{"formula": "NbMnSi", "sg": "P-62m", "xc": "r2SCAN+rVV10", "theoretical band gap [eV]": 0.00}
{"formula": "Ruddlesden-Popper Sr2SnO4", "sg": "I4/mmm", "case": "(001) in-plane biaxial strain of +1%", "xc": "HSE06@PBE", "theoretical band gap [eV]": 4.40, "experiment": "unstrained Sr2SnO4 (Cmce): optical gap = 4.6 eV (roughly, at an unstated temperature, by optical absorption)"}
{"formula": "PbHfO2S", "sg": "P4/mmm", "case": "at 5 gigapascals", "xc": "GGA-PBEsol", "theoretical band gap [eV]": 1.29}
{"formula": "AlVSe4", "case": "freestanding sheet, biaxial strain ε_∥ = +1.5%", "xc": "GGA-PBE", "theoretical band gap [eV]": 0.00}
{"formula": "low clinoenstatite MgSiO3", "xc": "HSE", "theoretical band gap [eV]": 6.62, "experiment": "MgSiO3 (enstatite, Pbca): band gap = 8.8 eV (300 K, normal-incidence specular reflectance)"}
{"formula": "wurtzite BP", "case": "+3% strain applied along the [11-20] axis", "xc": "LDA", "theoretical band gap [eV]": 0.50, "experiment": "unstrained BP (F-43m): band gap = 2.0 eV (300 K)"}
{"formula": "scheelite-type LuVO4", "xc": "HSE", "theoretical band gap [eV]": 4.08, "experiment": "LuVO4 (I41/amd): band gap = 3.87 eV (luminescence excitation spectra)"}
{"formula": "MoVSSe3", "sg": "P3m1", "case": "+2% (0001) biaxial strain, out-of-plane dimension fixed", "xc": "PBE+D3(BJ)", "theoretical band gap [eV]": 0.00}